The (11-20) facet of hexagonal AsBiHf4P2 [P-6m2, hexagonal] (t_film = 7.5 Å) was studied in r2SCAN, where its electron work function equals 4.1 eV.
Within PBEsol+DMFT, vanadium at a substitutional site (site 2 of 2) in 4H-Ge [P6_3/mmc, hexagonal] (1 out of 32) is found to have a long-time d-shell moment in the paramagnet (maximum over sites) of 3.041 μ_B and a highest instantaneous on-site magnetic moment of the d electrons of 3.344 μ_B.
hexagonal BiClTe [P6_3mc, hexagonal] was studied in PBEsol, where its electron effective mass m* equals 0.19 m₀. In experiments on BiClTe (P63mc), the electron mass is 0.191 m_e (doped, in the basal plane, Shubnikov-de Haas oscillations).
Mg substituting for Bi (6-fold site) in Bi3SbO7 [P-1] (1 in 12) was studied in r2SCAN, where its total spin magnetic moment of the cell equals 1 μ_B and its maximum local spin moment equals 0.141 μ_B.
rhombohedral P2S4Zr5 [R-3m, rhombohedral] was studied in LDA, where its average DOS within approximately ±0.4 eV of the Fermi level equals 0.363 states/eV per atom.
Within r2SCAN, hexagonal manganese cobalt germanide (Mn3Co2Ge3) [P6_3/mcm, hexagonal] is found to have a net spin moment of 1.3 μB/atom.
A tin dopant on an aluminum site (Sn(Al)) (site 2 of 3) in orthorhombic La2PtCu3Al4 intermetallic [C222, orthorhombic] (1 out of 12) was studied in MS-B86bl (remark: doubtful: it includes the strain energy of another functional's geometry), where its substitutional energy equals -0.4 eV.
Within HSE06, the (010) facet of monoclinic ruthenium platinum oxide (RuPtO4) [P2_1/c, monoclinic] (t_film = 6.7 Å) is found to have a computed energy gap of 0.0 eV.
The (100) facet of tetragonal Zr2Ni2Sn intermetallic [P4_2/mnm, tetragonal] (t_film = 10.5 Å) was studied in SOGGA, where its computed energy gap equals 0.0 eV.
The (010) facet of monoclinic cadmium tin selenide (CdSn5Se6) [C2/m, monoclinic] (t_film = 12.5 Å) was studied in HISS, where its computed energy gap equals 1.3 eV.
trigonal strontium osmium oxide (SrOs2O6) [P-31m, trigonal] was studied in r2SCAN, where its G_VRH equals 36.00 GPa, its Young's modulus (Voigt–Reuss–Hill average) equals 96.85 GPa, its C11 equals 216.0 GPa, its C12 equals 148.8 GPa, its C13 equals 65.81 GPa and its C33 equals 92.85 GPa.
Within r2SCAN, trigonal zirconium tantalum platinum selenide (ZrTa2Pt2Se10) [P-3m1, trigonal] is found to have an average DOS within approximately ±0.4 eV of the Fermi level of 0.276 states/eV per atom.